Computed values

| formula | space group | method | remark | result | observed |
|---|---|---|---|---|---|
| alpha′-Ga<sub>2</sub>S<sub>3</sub> | Cc | PBEsol | - | lattice parameter a 11.122 Å; b-axis length 6.392 Å; unit-cell edge length c 7.004 Å; unit-cell angle β 121.01 degrees | a = 11.121, b = 6.409, c = 7.012 Å (powder, synchrotron X-ray diffraction, on the paper's own axes) |
| KInSe2 | C2/c | r2SCANh | - | computed electronic band gap 2.6 eV | KInSe2 (C2/c): band gap = 2.71 eV (film, UV/visible spectroscopy) |
| ErSi | Cmcm | optB86b-vdW | - | average volume per atom 21 Å^3/atom | volume = 20.49 Å³/atom (diffraction) |
| LiBa4Ta3O12 | P63mc | HSEsol | - | static relative permittivity 34 | LiBa4Ta3O12 (8H): static permittivity = 28 (polycrystal, 298 K) |
| TlAgTe<sub>2</sub> | I-4m2 | B3LYP | - | computed electronic band gap 0.0 eV | TlAgTe2 (phase not stated): band gap = 0.6 eV |
| MgS | F-43m | vdW-DF2 | - | formation energy per atom -1.7 eV per atom | MgS (Fm-3m): formation enthalpy = -82.2 kcal/mol (marked doubtful in source) |
| RbSb | P2<sub>1</sub>2<sub>1</sub>2<sub>1</sub> | rev-vdW-DF2 | - | average volume per atom 42 Å^3/atom | volume = 42.17 Å³/atom (diffraction) |
| B2 FeAl | - | r2SCAN | - | spin magnetic moment of Fe 2.30 μ_B | ordered moment = 0 μB (for Fe) |
| wurtzite InN | P63mc | rVV10 | - | K<sub>0</sub> 118 GPa | bulk modulus = 139 GPa (wurtzite, X-ray) |
| B20 MnSi | P2<sub>1</sub>3 | LDA | - | computed electronic band gap 0.0 eV | band gap = 0 eV (a metal, no gap) |
| Sc<sub>2</sub>Co | I4/mcm | LDA | - | spin magnetic moment of Sc 0.00 μ_B; spin magnetic moment of Co 0.00 μ_B | - |
| TbIG (Tb<sub>3</sub>Fe<sub>5</sub>O<sub>12</sub>) | - | PBE0 | - | single-crystal elastic constant C33 276 GPa; single-crystal elastic constant C44 78.9 GPa; single-crystal elastic constant C66 78.9 GPa | - |
| rhombohedral TiF<sub>3</sub> | - | LAK | - | total magnetic moment per atom 0.2 μB per atom | - |
| Cu3N | Pm-3m | PBE0 | - | formation energy per atom 0.2 eV per atom | formation enthalpy = 73 kJ/mol (298 K, thermochemical tables) |
| rhombohedral Bi2Te3 | R-3m | RPBE | it relaxed far from the starting structure | formation energy per atom -0.3 eV per atom | formation enthalpy = -78.2 kJ/mol |
| rhodochrosite (MnCO₃) | - | B3LYP, Reuss's bound, as under hydrostatic pressure | - | K<sub>0</sub> 99 GPa | bulk modulus = 107 GPa |